Computed values

r²SCAN run on triclinic NaAgXeO2 (space group P-1, #2) finished: density ρ = 3.91 g/cm³, E_hull (compound itself excluded from the hull) = 529 meV/atom, cohesive energy (E_coh) = 2.06 eV atom⁻¹
r2SCAN+rVV10 run on orthorhombic AlSbSiO6 (space group Pnc2, #30) finished: density ρ = 5.52 g/cm³, E_hull (compound itself excluded from the hull) = 80 meV/atom, cohesive energy (E_coh) = 5.69 eV atom⁻¹
r2SCAN+U run on tetragonal CaCrO2 (space group P4/mmm, #123) finished: average volume per atom = 12.1 A^3/atom
r²SCAN run on tetragonal Fe2IrB2 (space group P4/mbm, #127) finished: spin-spiral stabilization energy relative to the most stable collinear configuration = 0.0 meV per magnetic atom, spin-spiral rotation angle per unit length = 0 ° per nm, departure from collinearity between the closest mutually rotated neighbouring moments in the spiral = 0.00 deg
r2SCAN+rVV10 run on monoclinic Cd3TeO5 (space group P2_1, #4) finished: density ρ = 7.35 g/cm³, E_hull (compound itself excluded from the hull) = 59 meV/atom, cohesive energy (E_coh) = 3.56 eV atom⁻¹
r²SCAN run on monoclinic BaTi5Al3 (space group P2_1/m, #11) finished: calculated band-gap energy = 0.00 eV
r²SCAN run on Hf2TaC (space group C2221) finished: E_form = -0.45 eV atom⁻¹
r²SCAN run on Sr2Y2CP2 (space group Cc) finished: E_form = -0.93 eV atom⁻¹
r2SCAN+rVV10 run on monoclinic Lu2HgSiO6 (space group P2_1/c, #14) finished: average volume per atom = 12.8 A^3/atom
r²SCAN run on rhombohedral Mg2FeRuO6 (space group R3, #146) finished: E_form = -1.99 eV atom⁻¹
r²SCAN run on Co2Ga3 (space group I4/mmm) finished: density ρ = 7.81 g/cm³, E_hull (compound itself excluded from the hull) = 87 meV/atom, cohesive energy (E_coh) = 3.70 eV atom⁻¹, density of states at the Fermi energy = 0.39 per eV per atom
r²SCAN run on orthorhombic Gd2Zn2O5 (space group Pnma, #62) finished: net magnetic moment μ = 0.00 μ_B/atom
r2SCAN+U run on monoclinic LaMnHfO5 (space group Cc, #9) finished: maximum on-site magnetic moment = 3.32 μB, μ_0M_s = 0.48 T, lowest energy among non-FM spin configurations, referenced to FM = 2 meV per magnetic atom
r2SCAN+U+rVV10 run on monoclinic NiWO4 (space group Pc, #7) finished: average volume per atom = 10.9 A^3/atom; vs experiment: NiWO4 (P2/c): volume 10.65 Å³/atom (diffraction)
HSE06 run on Mo2SiO5 (space group R32) finished: net magnetic moment μ = 0.00 μ_B/atom
HSE06 run on tetragonal CuCo2O4 (space group I4_1/amd, #141) finished: maximum on-site magnetic moment = 0.75 μB, μ_0M_s = 0.00 T, lowest energy among non-FM spin configurations, referenced to FM = -5 meV per magnetic atom
r²SCAN run on monoclinic BaHg2(AsO4)2 (space group P2_1/c, #14) finished: density ρ = 6.22 g/cm³, E_hull (compound itself excluded from the hull) = 19 meV/atom, cohesive energy (E_coh) = 3.87 eV atom⁻¹
r2SCAN+U run on monoclinic BaFe6As4O20 (space group Pm, #6) finished: average volume per atom = 15.0 A^3/atom
r2SCAN+DMFT at 600 K with a fixed double counting, paramagnetic run on V10Si6B (space group P-31m) finished: paramagnetic DMFT band gap = 0.0 eV, effective mass enhancement from dynamical mean-field theory = 1.25, Sommerfeld constant per formula unit calculated within DMFT = 32.6 mJ/(mol K²), largest unscreened (instantaneous) local moment along one axis within DMFT = 1.83 μB, max. long-lived local moment m_z (DMFT, PM phase) = 0.20 μB
r²SCAN run on W6B (space group Cmcm) finished: density ρ = 18.43 g/cm³, E_hull (compound itself excluded from the hull) = 13 meV/atom, cohesive energy (E_coh) = 7.81 eV atom⁻¹, density of states at the Fermi energy = 0.41 per eV per atom
r2SCAN+U run on orthorhombic NiCrO4 (space group Cmcm, #63) finished: average volume per atom = 11.6 A^3/atom; vs experiment: volume 11.57 Å³/atom (diffraction)
r²SCAN run on hexagonal TaMoMn4 (space group P6_3mc, #186) finished: maximum on-site magnetic moment = 2.87 μB, μ_0M_s = 0.00 T, modulus of the electron spin polarization P(E_F) = 0.00 %
r2SCAN+rVV10 run on monoclinic ordered Ta0.5Nb0.5Sb (space group C2/m, #12) finished: E_form = -0.21 eV atom⁻¹
r2SCAN+rVV10 run on tetragonal Cu3CdSbS5 (space group P-4, #81) finished: density ρ = 4.81 g/cm³, E_hull (compound itself excluded from the hull) = 32 meV/atom, cohesive energy (E_coh) = 3.58 eV atom⁻¹, density of states at the Fermi energy = 0.11 per eV per atom